| Crystal | Symmetry | Case | Theory | Remark | Result | measured |
|---|---|---|---|---|---|---|
| CsRbZn2Br6 | P-6m2, hexagonal | - | RPBE | - | average volume per atom 34 Å³ per atom | - |
| Ni3Sn | Pmmn, orthorhombic | neutral Ni-site vacancy (site 2 of 2), 32-atom cell | PBEsol | - | mean outward relaxation of the nearest neighbours around the defect -0.007 Å; greatest distance moved by any host atom 0.067 Å | - |
| Ni2GaBi (100) | Pmn2_1, orthorhombic | 6.1 Å film | vdW-DF-C09 | - | D(E) averaged from about 0.2 eV below to about 0.2 eV above EF 0.729 states/eV per atom | - |
| Mg3CdO4 | P-43m | - | MACE-MPA-0 (machine-learned potential) | - | polycrystalline transverse sound velocity 3.055 km/s; θD^el 430.4 K | - |
| Mg6SiGe2 | Immm, orthorhombic | - | SevenNet-0+D3(BJ) (machine-learned potential) | - | average volume per atom 21 Å³ per atom | - |
| SnGeSe2 | P2_1/m, monoclinic | free-standing 2D crystal, 2 layers | HSE06@PBE | - | ionization potential (IP) 4.9 eV | - |
| W3MoS6O2 | Cm | - | PET-MAD-S 1.6+D3(BJ) (machine-learned potential) | - | G_Hill 37.57 GPa; E_Hill 92.68 GPa; ω_max(Γ) of the simulation cell 572.3 cm-1; formation energy referenced to the Imm2 phases of W3MoS8 and W3MoO8 35.90 meV atom⁻¹; VRH Poisson's ratio 0.234 | - |
| WMo2 | Fmmm, orthorhombic | - | PBEsol | - | formation energy from the elements 0.0 eV atom⁻¹ | - |
| SiC3 | C2, monoclinic | - | r²SCAN | - | formation energy from the elements 0.9 eV atom⁻¹ | - |
| MgHgZnTe3 | P3m1, trigonal | neutral Hg-site vacancy, 24-atom cell | WC | doubtful | net spin magnetic moment per cell 0.274 μ_B; highest spin moment of any atom 0.026 μ_B | - |
| rutile TiO2 (100) | - | 4.6 Å film | PBEsol | - | ionization potential (IP) 8.0 eV | TiO2 (P42/mnm): ionisation energy 7.57 eV (single crystal, (001) face, UPS work function plus XPS valence-band edge) |
| Hf2ZrSe3Te3 | Cm, monoclinic | free-standing 2D crystal, 1 layer | PBEsol | - | D(E) averaged from about 0.2 eV below to about 0.2 eV above EF 0.201 states/eV per atom | - |
| cubic LaOF (110) | F-43m, cubic | 10.2 Å film | HSE06@PBE | - | calculated lowest direct band-gap energy E_dir 5.294 eV | - |
| Ga2SbAs | P-4m2, tetragonal | neutral antisite Sb on the As sublattice (site 1 of 2), 24-atom cell | LDA | - | mean outward relaxation of the nearest neighbours around the defect 0.122 Å; greatest distance moved by any host atom 0.137 Å | - |
| GeAlAsSe | P4/mmm | - | rVV10 | - | D(E) averaged from about 0.2 eV below to about 0.2 eV above EF 0.245 states/eV per atom | - |
| wurtzite SnC | P63mc | - | PBEsol | doubtful | mean high-frequency relative permittivity 9.863; n∞ (orientational average) 3.141 | - |